DFT results

Measurements on bulk MoNi4 (I4/m) find a band gap of 0 eV (metallic, no gap). Calculations on the MoNi$_4$ (101) surface [No. 87] (t$_{film}$ = 6.0 Å) with r²SCAN+SOC yield a calculated bandgap of 0.00 eV.
Calculations on Fe$_4$Co$_8$SiGe$_3$ [No. 221] with PBEsol yield a magnetization M of 1.31 μB/atom.
Calculations on a neutral Zr vacancy in ZrTi$_3$Au$_4$ [No. 99] (32 atoms/cell) with BEEF-vdW yield an electronic density of states near the Fermi level (within about 0.4 eV) of 0.769 states/eV per atom.
With GFN1-xTB (tight binding), we obtain for carborundum (SiC) [No. 8] an electronic density of states near the Fermi level (within about 0.4 eV) of 0.105 states/eV per atom.
Calculations on MnFeNiGa [No. 216] with PBEsol (remark: without LO-TO splitting) yield a highest-frequency Γ mode without LO–TO splitting of 262 cm^-1.
Calculations on neutral Ti on the Co site in TiCoSn [No. 194] (36 atoms/cell) with HSE12 yield an electronic density of states near the Fermi level (within about 0.4 eV) of 0.451 states/eV per atom.
Calculations on Nb$_2$Sn$_2$Te$_3$S$_3$Se$_2$ [No. 8] with rev-vdW-DF2 yield a heat of formation of -0.52 eV atom⁻¹.
Calculations on neutral Ni on the Se site (next to 4 Co) in Co$_5$NiSe$_8$ [No. 119] (28 atoms/cell) with HSE06 (remark: doubtful) yield a net magnetic moment of the simulation cell (spin only) of 2 μ_B and a maximum local spin moment of 2.336 μ_B.